DFT results

At the PBEsol level, LiBO2 (space group I-42d) (-1.5% uniaxial strain along [001], other dimensions held) shows a theoretical smallest direct gap of 7.293 eV. In the lab, unstrained LiBO2 (P21/c) shows an optical gap of 7.56 eV (vacuum-UV transmission cutoff).